DFT results

formula, space group, method, elastic shear modulus [GPa], tensile modulus [GPa], experiment
Ba2HfZrPd4, P4/mmm, r²SCAN, 26, 70, -
C1 Cu1 Sc2, P4/nmm, r²SCAN, 55, 143, -
CaLaFeTaO6, Pc, r2SCAN+U, 60, 160, -
K8 N18 O18 Sc9 Zr18, Cm, r²SCAN, 88, 221, -
LaYSiPoO4, Pbcm, r²SCAN, 48, 125, -
Li3 N8 O8 Zr12, P2/m, r²SCAN, 70, 177, -
Nb2 O5, Pmmn, r2SCAN+rVV10, 56, 150, "Nb2 O5 (P2/m): shear modulus = 58.5 GPa (polycrystal, 295 K, sonic resonance); Nb2 O5 (phase not stated): Young's modulus = 180 GPa (298 K)"
CdF2·2H2O, C2221, r2SCAN+rVV10, 18, 49, -
K5 P1 S1, P6_3/mmc, r2SCAN+rVV10, 10, 25, -
Gd4 O4 Se4 Ti1, C2/m, r²SCAN, 42, 108, -
Cu1 N3 Si2, Cmc2_1, r²SCAN, 103, 248, -
Hg1 Pt4 Te3, Cm, r²SCAN, 16, 43, -
Al2 Cd1 Cs1 P3, Ama2, r²SCAN, 29, 75, -
C6 Ge4 Hf12 In1 Tl1, P-6, r²SCAN, 100, 246, -
C2 Ti1 V1, P6_3/mmc, r²SCAN, 155, 392, -
AlAsO4, I41md, r2SCAN+rVV10, 153, 379, -